Experimentally, Fe3Al (Fm-3m) has an ordered moment of 1.5 μB (for Fe). HSE12s predicts that D03-ordered triiron aluminide has a near-Fermi-level density of states (DOS, window half-width ≈ 0.4 eV) of 0.358 states/eV per atom, an electron spin polarization in an energy window around EF of -42.75 % and a maximum local spin moment of 3.311 μB.

r2SCAN+SOC predicts that a N substitutional on S (site 2 of 3) in a sheet of ordered SnS1.5Te0.5 (1 of 18 replaced) (remark: doubtful: it includes the strain energy of another functional's geometry) has an energy of substitution of 2.27 eV.

MACE-MPA-0 (machine-learned potential) predicts that Ni substituting for Pd (13-fold site) in Pd6CuSn2 (space group P42/mnm) (1 in 24) has an energy of substitution of 0.67 eV.

TASK gives neutral antisite Hf on the Ga sublattice in ordered Hf2In0.5Ga0.5 (space group P4/mcc) (24-site supercell) a near-Fermi-level density of states (DOS, window half-width ≈ 0.4 eV) of 0.620 states/eV per atom.

HSE12s predicts that a (010) slab of ordered Sc0.5Ga0.5N (space group C2/m) (6.2 Å thick) (remark: doubtful: the cells may differ in a second way, such as a distortion that only some of them made, so their differences needn't come from the stated change) has a calculated energy band gap of 1.86 eV.

r²SCAN predicts that the (100) surface of Y2CuSe (space group Cmcm) (3.9 Å film) has a near-Fermi-level density of states (DOS, window half-width ≈ 0.2 eV) of 1.035 states/eV per atom.

r²SCAN predicts that BaMnAl3 (space group Pm-3m) has a calculated energy band gap of 0.00 eV.

GGA-PBEsol gives the (001) surface of CsTl2NbTe4 (space group I-42m) (13.5 Å film) a calculated energy band gap of 1.53 eV.

HSE predicts that a neutral F interstitial in KH3Cu2P2O8F2 (space group C2/m) (36-site supercell) (remark: doubtful) has a calculated widest gap in the density of states around EF of 1.903 eV.

Measurements on undoped Lu2Si2O7 (C2/m) find an optical gap of 7.15 eV (10 K, exciton peak in synchrotron VUV luminescence excitation). HSE predicts that a Ru substitutional on Si in lutetium pyrosilicate (space group C2/m) (1 of 6 replaced) has a calculated widest gap in the density of states around EF of 3.156 eV and a calculated HOMO-LUMO gap of 3.156 eV.

PET-MAD-S 1.6 (machine-learned potential) gives Zr6C5 (space group C2/m) (remark: without LO-TO splitting) a highest optical phonon frequency at Γ of 640 cm⁻¹.

In the lab, BaCu2GeS4 (P3121) shows a band gap of 2.49 eV (UV-vis diffuse reflectance). HSE12 gives BaCu2GeS4 (space group P3121) a calculated widest gap in the density of states around EF of 2.852 eV and a calculated HOMO-LUMO gap of 2.852 eV.

rev-vdW-DF2 gives a (010) slab of AuGaS2 (space group Cc) (12.6 Å thick) (remark: doubtful: it includes the strain energy of another functional's geometry) a surface energy σ of 0.43 J/m².

r²SCAN predicts that a (0001) slab of PtCu3 (space group P63/mmc) (8.4 Å thick) has an avg. NN distance rNN of 2.570 angstrom, a distance between the top and bottom atomic planes of the slab of 6.339 angstrom and a shortest interatomic distance of 2.555 angstrom.

HSE gives neutral antisite Cu on the Ni sublattice in NiCuIn3 (space group P3m1) (relative to the pure elements, supercell of 30 atoms) (remark: doubtful: it includes the strain energy of another functional's geometry) an E_f of 0.75 eV.

As measured, bulk In0.5Ga0.5P (alloy, F-43m) has a band gap of 1.9 eV (298 K, direct, disordered, lattice-matched to GaAs, spectroscopic ellipsometry). HSE gives a (010) slab of ordered In0.5Ga0.5P (space group Cm) (10.0 Å thick) a calculated energy band gap of 1.69 eV.

r2SCAN+SOC gives neutral antisite Zn on the Rh sublattice in Sc2Rh4ZnGa (space group P4/mmm) (32-site supercell) a near-Fermi-level density of states (DOS, window half-width ≈ 0.4 eV) of 0.266 states/eV per atom.

DFT-LDA gives CuCd2GaTe2S2 (space group C2) (remark: doubtful: it includes the strain energy of another functional's geometry) a formation energy from the elements of -0.43 eV atom⁻¹.

GGA-PBEsol predicts that a (010) slab of NaLiTe (space group Pnma) (9.1 Å thick) has a surface energy σ of 0.43 J/m².

GGA-PBEsol predicts that the neutral Sc vacancy (site 2 of 3) in MgSc5Pt4 (space group P4/mmm) (40-site supercell) (remark: doubtful: a label or description may not fit the structure that was computed) has a near-Fermi-level density of states (DOS, window half-width ≈ 0.4 eV) of 0.701 states/eV per atom.

HSE gives TlSO2F (space group P21/m) a formation energy from the elements of -1.43 eV atom⁻¹.

optB86b-vdW gives La substituting for Ba (5-fold site) in Ba2OFAt (space group C2/m) (1 in 12) (remark: doubtful: the result may have an error that comes from the set-up or the analysis) a maximum local spin moment of 0.089 μB.

GGA-PBEsol predicts that Pb substituting for Nb in Ba2LaNbO6 (space group C2/m) (1 in 4) has a total spin magnetic moment of the cell of 1 μB and a maximum local spin moment of 0.118 μB.

r²SCAN predicts that a (001) slab of RhBiSe (space group P213) (9.4 Å thick) has a surface energy σ of 0.82 J/m².